DFT results

| crystal | symmetry | system | functional | remark | result | observed |
|---|---|---|---|---|---|---|
| C6 Nb5 | P63/mcm | under +3.6% shear between [11-20] and [0001] | PBEsol | - | DOS near EF (about ±0.4 eV) 0.338 states/eV per atom; strain energy Es 7.161 meV per atom; shear stress 5.450 GPa | - |
| Au1 Bi1 O6 V2 | Pmm2 | - | PBEsol | - | magnetic moment per atom 0.14 μB per atom | - |
| aluminum niobate (AlNbO4) | I41/a | - | MACE-MPA-0 (machine-learned potential) | - | frequency of the lowest Γ-point optical mode (negative values denote imaginary frequencies) 156.6 cm^-1 | - |
| cubic perovskite AlBiO3 | Pm-3m | - | PET-OMat-S (machine-learned potential) | - | volume 10.9 Å³ per atom | - |
| Bi1 Li1 O6 Ti1 Zr1 | Cm | - | r²SCAN | - | computed band gap Eg 3.22 eV | - |
| Pt1 S4 Sn1 | P2/m | - | PET-OMat-S+D3(BJ) (machine-learned potential) | without LO-TO splitting | highest phonon wavenumber at q = 0 (without LO–TO splitting) 336 cm^-1 | - |
| zinc telluride (ZnTe) | F-43m | (111) biaxial strain, ε = +2% | PBE | - | computed direct band gap 0.844 eV | unstrained ZnTe (F-43m): band gap 2.26 eV (bulk) |
| Hg3 Se1 Te5 Zn3 | P3m1 | - | PBEsol | - | volume 30.3 Å³ per atom | - |
| Cd3 Pt3 Sn2 | Pm | - | PBEsol | - | volume 19.1 Å³ per atom | - |
| Al2 Fe1 La3 O9 | P4/mmm | at 4 GPa | PET-OMat-S (machine-learned potential) | - | volume 11.0 Å³ per atom | - |
| Sc5Ga2N7 | R-3m | - | MACE-MPA-0 (machine-learned potential) | - | Voigt–Reuss–Hill shear modulus 121.2 GPa; E_Hill 303.3 GPa; C11 398.1 GPa; C12 124.2 GPa; C13 91.66 GPa; C33 415.4 GPa | - |
| In1 Nb1 O6 Sn2 | P4/mmm | fixed InPb2NbO6 cell | PBEsol | - | computed direct band gap 1.360 eV | - |
| platinum ditelluride (PtTe2) | Fd-3m | - | HSE03 | - | computed band gap Eg 0.00 eV | PtTe2 (1T monolayer, P-3m1): band gap 0.51 eV (monolayer, film, scanning tunneling spectroscopy) |
| Al3 Ga1 In2 N6 | Cm | - | MACE-MPA-0 (machine-learned potential) | - | Debye temperature derived from elastic moduli 588.0 K | - |
| rocksalt barium selenide | Fm-3m | at 2 GPa | HSE06@PBE | - | computed band gap Eg 2.61 eV | BaSe (Fm-3m) at ambient pressure: band gap 3.7 eV |
| Ir5 Y1 | P6/mmm | - | MACE-MPA-0 (machine-learned potential) | - | Voigt–Reuss–Hill shear modulus 84.23 GPa; E_Hill 226.1 GPa; C11 329.0 GPa; C12 193.6 GPa; C13 164.9 GPa; C33 460.8 GPa | - |